compound  symmetry  system  theory  remark  atomic volume [Å³/atom]  experiment
NiCoFe2  #47  biaxially strained by +1% in the (100) plane  MACE-MPA-0 (machine-learned potential)  -  11.6  -
PdCs2C2  #164  -  r²SCAN  -  29.6  volume 29.02 Å³/atom (diffraction)
NiAgIr2  P4mm  -  GGA-PBEsol  -  13.8  -
InGaAsSb  #160  -  PBEsol+D3(BJ)  -  27.5  -
SnHgEr  #216  -  GGA-PBEsol  -  26.7  -
B2 MgLa  -  -  GGA-PBE  doubtful  31.2  volume 31.05 Å³/atom (diffraction)
In4Sb3N  #215  -  LAK  -  31.0  -
CdHgZn2S4  P3m1  -1% biaxial strain in the (0001) plane  MACE-MPA-0 (machine-learned potential)  -  23.0  -
TiEuB3  #11  -  PBE+U  -  12.3  -
Ge5Si  #119  -  GFN1-xTB (tight binding)  -  23.9  -
AlInAsSb  #6  -  GGA-PBE  -  29.6  -
ZrHf4S2Se8  #156  -  r2SCAN+D3(BJ)  -  24.7  -